| crystal | space group | system | functional | remark | result | expt. |
|---|---|---|---|---|---|---|
| tetragonal Ga₂AlP₃ | I4̄m2, tetragonal | - | GFN1-xTB (tight binding) | - | volume 22 Å³ per atom | - |
| monoclinic ZrTiO₄ (zirconium titanate) | P2/c, monoclinic | - | GGA-PBEsol | - | mean electron effective mass 0.68 electron masses | - |
| tetragonal MgSnO₂ | P4mm, tetragonal | at 1 GPa | DFT-LDA | - | calculated band gap 1.2 eV | - |
| rhombohedral GaBP₂ | R3m, rhombohedral | - | GGA-PBEsol | - | transverse speed of sound in a polycrystal 4.620 km/s; elastic Debye temperature 607.9 K | - |
| hexagonal ZnTe (zinc telluride) | P6₃mc, hexagonal | -0.75% strain applied along the [112̄0] axis | GGA-PBE | - | calculated band gap 1.3 eV | unstrained ZnTe (F-43m): band gap = 2.26 eV (bulk) |
| rhombohedral Co₄GeSi₃ | R3, rhombohedral | - | GGA-PBE | - | volume 11 Å³ per atom | - |
| 4H-carborundum | - | P63mc symmetry prior to optimization | GGA-PBE | - | energy relative to the P3m1 structure -0.88 meV/atom | - |
| titania-II | - | - | Buckingham (force field) | - | volume 10 Å³ per atom | TiO2 (P42/mnm): volume = 10.39 Å³/atom (300 K, diffraction) |
| Sc2MgO4 | R3m | - | DFT-LDA | - | calculated smallest direct gap 3.205 eV | - |
| tetragonal Na₃CuO₃ | P4₂/mnm, tetragonal | - | DFT-LDA | doubtful | mean electron effective mass 2.23 electron masses | - |
| half-Heusler NiMnSb | F4̄3m, cubic | +2.4% strain along the [001] axis, no transverse cell relaxation | GGA-PBE | - | calculated band gap 0.0 eV | unstrained NiMnSb (C1_b half-Heusler, F-43m): band gap = 0 eV (metallic, no gap) |
| trigonal CdHgTe₂ | P3m1, trigonal | +1.2% strain applied along the [11̄00] axis | Stillinger-Weber (force field) | - | volume 34 Å³ per atom | - |
| orthorhombic CrSBr (chromium sulfur bromide) | Pmmn, orthorhombic | -0.8% strain applied along the [001] axis | rev-vdW-DF2 | - | longest distance from S to its first shell of neighbours 2.394 Å; mean transverse strain 0.079 % | - |
| GeSb₂Se₄ | - | free-standing 2D crystal | rev-vdW-DF2 | doubtful: the gap is so narrow that the bands may be crossed or inverted | calculated smallest direct gap 0.390 eV | - |
| hcp nickel | - | - | GGA-PBEsol | doubtful | mean Fermi velocity 2.152 10⁵ m/s | - |
| rhombohedral Cs₂LiLuCl₆ | R3̄m, rhombohedral | - | DFT-LDA | - | calculated smallest direct gap 5.063 eV | - |
| Ag2InGaTe4 | I-4 | - | r²SCAN | - | elastic constant C33 55.71 GPa; elastic constant C44 21.76 GPa; Poisson's ratio (Hill average) 0.339; longitudinal speed of sound in a polycrystal 3.332 km/s; transverse speed of sound in a polycrystal 1.644 km/s; elastic Debye temperature 172.4 K | - |
| Co4NiSi10 | I4/m | -2.25% biaxial strain in the (001) plane, other dimensions held | GFN1-xTB (tight binding) | - | energy relative to the unstrained cell 15.32 meV/atom; mean in-plane stress, positive in tension -8.572 GPa | - |
| tetragonal MnFePt₃Ni₃ | P4̄m2, tetragonal | (001) plane strained biaxially by +3% | r²SCAN | - | volume 13 Å³ per atom | - |
| rhombohedral ScIn₃O₆ | R3, rhombohedral | (0001) plane strained biaxially by +0.8% | MACE-MPA-0 (machine-learned potential) | - | volume 13 Å³ per atom | - |
| monoclinic PtNi₇Ge₂Si₆ | Pm, monoclinic | - | MACE-MPA-0 (machine-learned potential) | - | bulk modulus 158 GPa | - |
| cubic Pb₂ZrRuO₆ | Fm3̄m, cubic | - | HSE | - | calculated band gap 0.0 eV | - |
| monoclinic Ti₂CrN₃ | C2/m, monoclinic | - | vdW-DF-cx | - | net magnetic moment 0.2 μB per atom | - |
| trigonal Mg₂ZnO₃ | P3̄m1, trigonal | +0.8% strain applied along the [11̄00] axis | r²SCAN | - | mean transverse strain -0.176 % | - |
| rhombohedral ScAsSe₂Te | R3m, rhombohedral | - | optB88-vdW | - | formation energy -0.9 eV per atom | - |
| monoclinic RbFeTe₂ | C2/c, monoclinic | (100) plane strained biaxially by +1.5% | GGA-PBE | - | volume 37 Å³ per atom | - |
| orthorhombic Ru₃Ni | Immm, orthorhombic | at 4.5 GPa | DFT-LDA | - | density of states within about 0.2 eV of the Fermi level 1.091 states/eV per atom; mean Fermi velocity 3.526 10⁵ m/s | - |
| Ga3N2As | I-4m2 | -1.5% biaxial strain in the (100) plane | GGA-PBE | - | density of states within about 0.2 eV of the Fermi level 0.082 states/eV per atom; energy relative to the unstrained cell 4.696 meV/atom; mean in-plane stress, positive in tension -3.246 GPa | - |
| BaPbZr2O6 | Pmm2 | +3% uniaxial strain along [001] | DFT-LDA | - | mean electron effective mass 0.66 electron masses | - |
| monoclinic EuCaMn₄P₄ | P2/m, monoclinic | +1.6% (001) biaxial strain, out-of-plane dimension fixed | GGA-PBE | doubtful | density of states within about 0.2 eV of the Fermi level 0.736 states/eV per atom; spin polarisation near the Fermi level 19.46 % | - |
| orthorhombic LiCaAlP₂ | Pmmm, orthorhombic | - | GGA-PBE | - | lattice constant a 3.902 Å; lattice constant b 5.075 Å; lattice constant c 5.980 Å; density 1.906 g/cm³; mean distance to the nearest neighbour 2.553 Å | - |
| tetragonal Re₆PbGeC₂ | P4/mmm, tetragonal | - | GGA-PBEsol | - | formation energy 0.7 eV per atom | - |